Simulation summary

When monoclinic scandia (+1.5% [001] uniaxial strain) is calculated with DFT-r2SCAN, the mean atomic volume is 11 Å³/atom. Experimentally, unstrained Sc2O3 (Ia-3) has a volume of 11.80 Å³/atom (diffraction).
We ran DFT-HSE06 on ordered Sn₁.₅Si₁.₅Pb (Amm2) (P = 2 GPa) and found that its mean atomic volume is 29 Å³/atom.
We ran optPBE-vdW on Cd4Pb2Se3STe2 (C2) and found that its mean atomic volume is 35 Å³/atom.
We ran DFT-HSE06 on TaCo₂In (Fm3̄m) and found that its mean atomic volume is 15 Å³/atom.
When GeSc₂Se₄ (R3m) is calculated with r2SCAN+rVV10, the mean atomic volume is 25 Å³/atom.
We ran DFT-r2SCAN on Mo₄Pt (R3̄m) and found that its mean atomic volume is 16 Å³/atom.
We ran PET-OMAD-S (machine-learned potential) on Al₃PAsSb (Cm) (P = 1 GPa) and found that its mean atomic volume is 23 Å³/atom.
We ran AM05 on K₃NaS₄O₁₀ (Pm) and found that its mean atomic volume is 18 Å³/atom.